rhombohedral Pb2SSe(11-20) surface (space group R-3m) (4.2 Å film) was studied in HSE, where its calculated smallest direct gap equals 2.493 eV. As measured, bulk PbS0.5Se0.5 (alloy, Fm-3m) has a band gap of 0.33 eV (300 K). rhombohedral GeS(11-20) surface (space group R3m) (15.0 Å film) was studied in GGA-PBE (remark: doubtful: the cells may differ in a second way, such as a distortion that only some of them made, so their differences needn't come from the stated change), where its calculated smallest direct gap equals 1.051 eV. Experimentally, bulk GeS (Pnma) has a smallest direct gap of 1.59 eV (single crystal, 295 K, photoreflectance). Within GGA-PBE, tetragonal rutile SnO2 is found to have a calculated smallest direct gap of 0.978 eV. As measured, it has a band gap of 3.6 eV (bulk). tetragonal TlSe(1 0 1) surface (space group I4/mcm) (10.8 Å film) was studied in PW91, where its calculated smallest direct gap equals 0.980 eV. As measured, bulk TlSe (I4/mcm) has a smallest direct gap of 0.99 eV (in the basal plane, polarised optical measurement).